DFT results

Task: estimate the r²SCAN+rVV10 result for hcp lutetium.
Answer: m_spin(Lu) 0.32 Bohr magnetons

Experimentally, ZnO (P63mc) has a volume of 11.90 Å³/atom (298 K, diffraction).
Q: What does rev-vdW-DF2 give for wurtzite zinc oxide?
A: The volume per atom is 12.1 A^3/atom.

When CaB4O7 (P21/c) is measured, the formation enthalpy is -798.8 kcal/mol (single crystal, 298 K).
Q: What does rev-vdW-DF2 give for CaB4O7 (P21/c)?
A: The formation energy per atom is -2.74 eV per atom.

Task: estimate the PET-OMATPES (a learned potential that was trained on r²SCAN), at its own relaxed structure and not DFT's result for AuCd-type PtMo.
Answer: volume per atom 15.2 A^3/atom